Computed values

Calculations on BaAlBr6 (Fm-3m) with AM05 yield a density of states within about 0.2 eV of the Fermi level of 1.347 states/eV per atom.
With r²SCAN+rVV10, we obtain for C4H6O2S2 (P-1) (under 3 GPa) a volume of 9 Å³/atom. As measured, C4H6O2S2 (P-1) at ambient pressure has a volume of 10.92 Å³/atom (153 K, diffraction).